Simulation summary

r2SCAN run on orthorhombic Sc11Co4In9 [Cmmm] finished: volume = 20.0 Å³/atom
r2SCAN+rVV10 run on orthorhombic SrIn2S4 (strontium indium sulfide) [Cccm] finished: volume = 25.6 Å³/atom [lab value: SrIn2S4 (Fddd): volume 25.66 Å³/atom (diffraction)]
r2SCAN run on ThPtAl [P-62m] finished: volume = 21.4 Å³/atom
r2SCAN run on NdRh2Si2 [I4/mmm] finished: volume = 17.0 Å³/atom [lab value: volume 16.48 Å³/atom (diffraction)]
r2SCAN+rVV10 run on NaYGeCl6 [P-31c] finished: volume = 26.4 Å³/atom
r2SCAN+rVV10 run on trigonal TlAgSnBr6 [P-31c] finished: volume = 33.3 Å³/atom
r2SCAN+rVV10 run on triclinic C6H16Br6N4O4Re [P-1] finished: volume = 12.6 Å³/atom [lab value: volume 13.01 Å³/atom (120 K, diffraction)]
r2SCAN run on cubic Sr10Al2ClF25 [Fd-3m] finished: volume = 14.5 Å³/atom [lab value: volume 14.57 Å³/atom (diffraction)]
r2SCAN+rVV10 run on Y6Te2S [C2/m] finished: volume = 27.2 Å³/atom
r2SCAN+U run on Np2BrCl5 [Pm] finished: volume = 26.8 Å³/atom
r2SCAN run on GdY2PdPt2In3 [Amm2] finished: volume = 21.8 Å³/atom
r2SCAN run on cubic Mg8Sn3Ge [Pm-3m] finished: volume = 24.7 Å³/atom
r2SCAN run on monoclinic BaZnPuO5 [C2/c] finished: volume = 16.1 Å³/atom
r2SCAN run on La8Co4Ag [C2/m] finished: volume = 29.4 Å³/atom
r2SCAN+U run on rhombohedral TiV2MoO6 [R3] finished: volume = 10.7 Å³/atom
r2SCAN run on rhombohedral Y2Cu7 [R-3m] finished: volume = 15.2 Å³/atom